DFT results

gaseous GeMe⁻, triplet, anion of: methylgermanium by B2GP-PLYP-D3(BJ)//ωB97X-D3(BJ) (remark: the singlet is spin-contaminated, so the true gap is probably about twice this) -> electronic energy difference (singlet minus triplet) 0.23 eV
hydroxylated monoclinic HfO2(001) (bridging OH density 7.6 nm⁻²), gain peak (mostly the O-H stretch of hydrogen-bonded OH bonded to two Hf; the higher in wavenumber of 2 such) in the infrared difference spectrum (after less before, reacting groups only, field normal to the surface, 20 cm-1 line width) of the step O-H* + SiMe3(NMe2) → O-SiMe3* + HNMe2, cell area 1.1 nm² by r2SCAN+rVV10 (remark: such values missed their lab check in r2SCAN+rVV10; the product may have lower forms) -> harmonic frequency 3340 cm⁻¹
gas-phase reaction SbI3 + NH3 → SbI2(NH2) + HI by CCSD(T)//ωB97M-V (remark: not checked against measurements; the saddle lies below the separated products; the barrier from the reactants' complex may be much higher) -> one-step activation enthalpy at 298 K relative to the separated reactants 69.8 kJ/mol
amorphous indium zinc oxide with an atomic In:Zn ratio of 1:1, O atom (bonded to 3 In and 1 Zn at 2.04 to 2.28 Å), quenched sample no. 3, free of defects by HSE06 on r2SCAN geometries (remark: such values missed their lab check; a learned potential made the glass) -> ¹⁷O quadrupolar coupling constant C_Q -2.00 MHz
amorphous InGaZnO_x (In/Ga/Zn molar ratio 1/1/2), Ga atom (with a share of the trapped electrons; neighbours O at 1.88, 1.92 and 1.92 Å; nearest metal Ga at 2.56 Å; 1.55 Å from the defect) at an O vacancy (charge 0; the missing O was bonded to 1 In and 2 Ga; nearest metals Ga at 1.5 Å, Ga at 1.6 Å, In at 2.3 Å, Zn at 3.1 Å and Ga at 3.4 Å) by HSE06 on r2SCAN geometries (remark: such values missed their lab check; a learned potential made the glass) -> ⁷¹Ga quadrupole coupling C_Q (eQV_zz/h) -18.6 MHz, asymmetry parameter η of the electric field gradient tensor 0.57
a-Si3N4 with 4.3 NH2/nm² and 4.3 NH/nm², reaction Ru(chd)(CO)3 → Ru(chd)(CO)2* + CO (Ru(chd)(CO)3 = tricarbonyl(1,3-cyclohexadiene)ruthenium) at a full inhibitor layer of acetic acid (bound by AcOH + NH2* → C2H3O2* + NH3; 4.3 per nm²), less one molecule per cell,, A = 1.16 nm², P = 10 Pa by transition-state theory on rev-vdW-DF2//r2SCAN+rVV10 (remark: not checked against measurements; an unconfirmed saddle; its edge-sharing tetrahedra may be unusually reactive; one patch of a glass that a learned potential made; the slab has a lower form; with estimated vibrations) -> Arrhenius activation energy of the reaction from the adsorbed state at 250 °C 1.68 eV, log10 of the rate constant from the adsorbed state in s⁻¹ at 250 °C -2.4, log10 of the backward rate constant (s⁻¹) at 250 °C 8.3, decadic logarithm of the reaction probability per incident molecule at 250 °C -15.4
CN on CoSi(100) with mixed Co/Si termination, surface cell area 1.17 nm² by RPBE//rev-vdW-DF2 (remark: not checked against measurements; the surface itself rearranges; at best metastable in rev-vdW-DF2) -> adsorbate formation energy, averaged over all adsorbates at 12.8/nm², with respect to CH4(g), NH3(g) and H2(g) 3.73 eV
loss of one F atom from adsorbed MoF6 to the Mo(110) surface, leaving MoF5* and F*, at a fluorine precoverage of 10.7 atoms per nm², surface cell area 1.12 nm² by r2SCAN+rVV10//rev-vdW-DF2 (remark: the same calculation in rev-vdW-DF2 missed its lab check on clean surfaces' barriers; the layer has a lower arrangement that the search missed; the layer rearranges into a higher form than its reference, and a lower one may exist; any barrier to entering the layer is left out; DFT didn't follow the whole path) -> saddle-point energy with respect to the gaseous reactant -2.24 eV
Si0.5Ge0.5(100)(2×1) with one H per dimer atom, etch step (*Si)2GeF2 + HF(g) + H2O(g) → (*Si)GeF3 + *SiH + H2O(g) (HF breaking the Ge-Si back bond, with H2O as the proton's relay; once the site has reacted with 1 HF), reactant-state bonds at one Ge centre: r(Ge–F) = 1.74/1.76 Å, r(Ge–Si) = 2.39/2.39 Å, cell area = 1.22 nm² by rev-vdW-DF2//r2SCAN+rVV10 (remark: r2SCAN+rVV10 missed its lab check on barriers; a lower path may exist; one random arrangement of the alloy) -> Ea from the adsorbed state 1.79 eV, ETS − E_separated reactants 0.88 eV, backward barrier from the adsorbed product state 1.15 eV
amorphous InGaZnO_x (In/Ga/Zn molar ratio 1/3/6), O atom (of a hydroxyl; neighbours Zn at 1.92 Å (which has 3 O), Zn at 2.04 Å (5 O); H at 0.990 Å; 0.99 Å from the defect) at an O vacancy holding two H (charge +2; as one H on metal and a hydroxyl; the missing O was bonded to 1 In, 1 Ga and 2 Zn; nearest metals Ga at 1.9 Å, Zn at 2.0 Å, Zn at 2.2 Å, In at 3.1 Å and Ga at 3.5 Å) by HSE06 ΔSCF on r2SCAN geometries (remark: a learned potential made the glass; without the cell's charged background, about 0.2 eV higher per unit of positive charge) -> O 1s BE shift vs. mean O BE of the defect-free film 1.00 eV
TiCl4(ads) on bare monoclinic-phase WO3(001), 0.92 intact molecules per nm² by rev-vdW-DF2//r2SCAN+rVV10 (remark: not checked against measurements) -> electronic adsorption energy ΔE_ads, exothermic negative -0.85 eV
α-quartz SiO2 in P3221, F on O's site by r2SCAN with HSE06 band edges (remark: this method missed its lab check) -> max. stable charge state q 1 e, lowest stable charge state -1 e
tetragonal Pd3As in I-4, crystal structure from r2SCAN by hybrid DFT (HSE06) -> ρλ along the a axis at constant λ 31.4 ×10⁻¹⁶ Ω m², c-axis ρ₀λ figure of merit in the constant-mean-free-path approximation 16.2 ×10⁻¹⁶ Ω m², resistivity times electron mean free path (same λ for all states, from the directional mean of the conductivity) 23.9 ×10⁻¹⁶ Ω m²
intermediate in the insertion CrO2Cl2(g) + SiH2(g) → CrO2(SiH2Cl)Cl(g), singlet, both breaking and forming bonds present by ωB97M-V//ωB97X-D3(BJ) (remark: not checked against measurements) -> enthalpy change from the free reactants at 298 K -91.5 kJ/mol
clean surface of InGaZnO4 in the amorphous phase, C atom (bonded to O and Co) of intact adsorbed CoCp(CO)2, adsorption density 0.86 nm⁻² by r2SCAN ΔSCF on r2SCAN+rVV10 geometries (remark: not checked against measurements; one small patch, and a learned potential made the glass; a bond of the surface opens) -> initial-state part of the C 1s shift (relative to C bonded to O and Co in gaseous CoCp(CO)2) 1.19 eV
amorphous InGaZnO_x (In/Ga/Zn molar ratio 3/1/1), H atom (neighbours In at 1.79 Å (which has 4 O), In at 2.29 Å (3 O); nearest O at 2.71 and 2.71 Å) at an O vacancy holding one H (charge 0; as H on metal; the missing O was bonded to 4 In; nearest metals In at 2.1 Å, In at 2.1 Å, In at 2.6 Å, In at 2.6 Å and In at 2.9 Å) by HSE06 on r2SCAN geometries (remark: not checked against measurements; a learned potential made the glass; it may ionize in a larger cell; this form is never the stable one in HSE06) -> one-third of the trace of the ¹H hyperfine tensor 23.1 MHz, weakest principal hyperfine coupling to the hydrogen-1 nucleus 17.6 MHz, intermediate-magnitude principal value of the ¹H hyperfine tensor 18.1 MHz, ¹H A-tensor principal value (largest by absolute value) 33.6 MHz
gaseous AsF2⁻, singlet, anion of: arsenic difluoride by ωB97X-D3(BJ) -> As partial atomic charge (Hirshfeld) -0.35 e, partial charge per F atom (Hirshfeld) -0.32 e
free pair of neutral gallium and germanium atoms, lowest-energy state found, ratio of the interatomic potential to the unscreened nuclear repulsion by scalar-relativistic r2SCAN (remark: not checked against measurements) -> screening function φ(0.6 Å) 0.0364, screening function φ(0.7 Å) 0.0248, screening function φ(0.8 Å) 0.0166, screening function φ(0.9 Å) 0.0108, screening function φ(1 Å) 0.00715, screening function φ(1.1 Å) 0.00483
CHCHCHCC adsorbed on Ni/Si-terminated NiSi(111) by rev-vdW-DF2 (remark: this method missed its lab check) -> formation energy relative to CH4(g) and H2(g) 6.03 eV
wurtzite AlN with Lu on 16.7% of the cation sites, stress-free, one quasi-random Al40Lu8N48 cell by r2SCAN+rVV10 -> longitudinal wave velocity along the c axis at constant electric displacement 8.21 km/s
CHC(ads) on RuSi(110) (CsCl structure type), mixed Ru–Si termination, surface cell area 0.97 nm² by optB88-vdW//rev-vdW-DF2 (remark: not checked against measurements; the surface itself rearranges; at best metastable in rev-vdW-DF2) -> mean energy of formation per adsorbate from CH4(g) and H2(g) at 9.3 per nm² 3.84 eV
cubic Nb in Im-3m, exchange of a solute Ru atom with a neighboring Nb vacancy, jump vector (0.5, 0.5, 0.5) in fractional coordinates, jump length 2.86 Å by PBEsol + a wind-force scattering model (remark: the same calculation in r2SCAN missed its lab check; its sign is often wrong in transition metals) -> wind effective charge–resistivity product K for current along the hop direction (negative if the atom is pushed with the electrons) 93 micro-ohm cm
a free-standing (001) film of 6 cation layers cut from monoclinic (P21/c) ZrO2, with 1 × (3 O replaced by 2 N) on each face per 27 Å² cell by r2SCAN on r2SCAN+rVV10 geometries (remark: not checked against measurements) -> specific surface energy (mean of both faces, relative to the crystal and free NH3 and H2O at 0 K) 4.80 J/m², relative energy ΔE with the bulk m-phase (P21/c) and isolated NH3 and H2O at 0 K as reference states 1340.0 meV per cation, energy of the substituted film plus released H2O minus that of the bare film plus consumed NH3, per 3 O replaced by 2 N 5.393 eV, abs(E_vac(top face) − E_vac(bottom face)) 0.00 eV
orthorhombic TiSi2 in Fddd, suspended 0.57 nm diameter [010]-oriented nanowire, a < b < c setting, 15 atoms per wire unit cell, composition Ti5Si10 by RPBE on rescaled r2SCAN geometries (remark: partly reconstructed from the ideal cut) -> calculated electronic band gap 0.25 eV; vs measured: undoped TiSi2 (Fddd): band gap = 0 eV (a metal, no gap)
amorphous InGaZnO_x (In/Ga/Zn molar ratio 10/1/1), In atom (bonded to 5 O; 3.96 Å from the defect) at interstitial H (charge -1; as a hydroxyl; nearest metals Ga at 2.4 Å, In at 2.4 Å, Zn at 2.6 Å, In at 2.8 Å and In at 3.1 Å) by DFT (r2SCAN) (remark: such values missed their lab check, which had only other elements; a learned potential made the glass; metals trap two of the electrons, and in HSE06 such forms are almost never as stable as charge +1; includes a lasting rearrangement of the glass) -> ¹¹⁵In NQCC (C_Q) 245 MHz, asymmetry parameter η of the electric field gradient tensor 0.69
the aqueous oxidation of the Si-H bond of Si(NH2)3-H (a cluster model of hydrogen-rich nitride or polysilazane) by peracetic acid, 3 further explicit waters, etchant at 1 mol/L, multistep oxidation by B3LYP-D4/C-PCM (remark: this method missed its lab check; probably overstates the barrier, as another protonated group would leave first) -> rise in G at 25 °C evaluated between the same two points as the ωB97M-V barrier 30.7 kJ/mol
amorphous gallium zinc oxide with an atomic Ga:Zn ratio of 1:2, O atom (bonded to 1 Ga and 2 Zn; 3.27 Å from the defect) at an O vacancy (charge +2; the missing O was bonded to 2 Ga and 2 Zn; nearest metals Ga at 2.1 Å, Zn at 2.4 Å, Zn at 2.8 Å, Ga at 3.0 Å and Zn at 3.4 Å) by LAK on r2SCAN geometries (remark: such values missed their lab check; a learned potential made the glass; includes a lasting rearrangement of the glass) -> ¹⁷O quadrupolar coupling constant C_Q 4.88 MHz
Si(110), with one H on each top Si atom, reaction PH3 → PH2* + H* (opening one of the surface's Si-Si bonds), 1.25 nm² cell, gas at 10 Pa by transition-state theory on r2SCAN+rVV10 (remark: this method missed its lab check on sticking probabilities) -> Arrhenius activation energy of the reaction from the adsorbed state at 250 °C 1.84 eV, log10 of the pre-exponential factor for the reaction from the adsorbed state in s⁻¹ at 250 °C 10.9, log10 of the rate constant from the adsorbed state in s⁻¹ at 250 °C -6.8, log10 of the backward rate constant (s⁻¹) at 250 °C -1.3, log10 of the forward rate per site in s⁻¹ at 250 °C, ignoring the reverse reaction -15.3
(01-12)-oriented InF3 surface, reaction In* + 3 F* + 3 H2(g) → In vacancy + InH3(g) + 3 HF(g) at a top In atom (originally bonded to 6 F), 1.17 nm² surface cell by rev-vdW-DF2//r2SCAN+rVV10 (remark: r2SCAN+rVV10 missed its lab check on which materials etch) -> ΔE_overall per atom removed 5.55 eV
GaN, complex formed by a N vacancy defect and an interstitial H atom (Vac_{N}–H_{i}), total spin moment of 1 μB in the +1 charge state and 0 μB in the 0 charge state by DFT (r2SCAN) (remark: one charge is never the lowest (negative U); such barriers missed their lab check, and real ones can be far lower) -> Eb,n (classical, CC diagram, q = +1 before capture) 0.01 eV, activation barrier for capture of an electron at charge +1, Marcus model 0.00 eV, height of the crossing point above the initial-state minimum in the configuration coordinate diagram, hole capture at q = 0 0.11 eV, Marcus barrier height for hole trapping at the defect with charge 0 0.07 eV
ZnO in the flat-layer P6_3/mmc-type hexagonal structure (planarity imposed), 16.7% of cation sites occupied by Be, zero pressure, one Zn40Be8O48 SQS by r2SCAN+rVV10 -> volume per cation 21.24 Å3, c/a ratio 1.410
Al(CH3)3* on Al-terminated RuAl(100) by rev-vdW-DF2 -> shortest Al(adsorbate)–Al(surface) bond length 2.60 Å, closest Al(ads)–Ru(surf) contact 2.65 Å, closest C(ads)–Al(surf) contact 2.27 Å, longest Al–C bond in the adsorbed species 2.13 Å